Calculated properties

ordered Ga0.5Al0.5As in P3m1, (0001) plane strained biaxially by +1.5% by HSE06@PBE -> calculated lowest direct band-gap energy E_dir 1.329 eV
L10 CoPt in P4/mmm by DFT-PBEsol -> density of states N(E) averaged over approximately E_F ± 0.2 eV 1.108 states/eV per atom, Fermi-surface average of v_F 3.874 10⁵ m/s, spin polarization near E_F -61.95 %, largest single-site spin moment (m_max) 1.817 μ_B; vs observed: ordered moment 1.7 μB (for Co, on a powder)
K2SrGeI6 in P4/mmm, under 1.5 GPa by DFT-PBE -> a-axis length 6.064 Å, lattice parameter c 12.09 Å, density 3.736 g/cm^3, average nearest-neighbour interatomic distance 3.194 Å, avg. NN distance at the K site (12 neighbors) 4.287 Å
simple cubic elemental bismuth by DFT-PBE -> B_0 47 GPa; vs observed: Bi (R-3m): bulk modulus 31.3 GPa (293 K)
ordered CGe2.5Si2.5 in Pm by MACE-MPA-0 (machine-learned potential) (remark: without LO-TO splitting) -> highest optical phonon frequency at Γ 646 1/cm
GeHf3O8 in R3m by AM05 -> calculated lowest direct band-gap energy E_dir 5.114 eV
WMoSeTe2S in P3m1, +1.5% biaxial strain in the (0001) plane by rev-vdW-DF2 -> a-axis length 3.434 Å, lattice parameter c 13.23 Å, density 7.944 g/cm^3, average nearest-neighbour interatomic distance 2.584 Å, minimum distance from Se to its nearest neighbors 2.563 Å, longest Se–neighbour distance in the first coordination sphere 2.563 Å
Mg2GeSiO6 in Cc, +1.2% [010] uniaxial strain by DFT-r2SCAN -> atomic volume 11.3 A^3/atom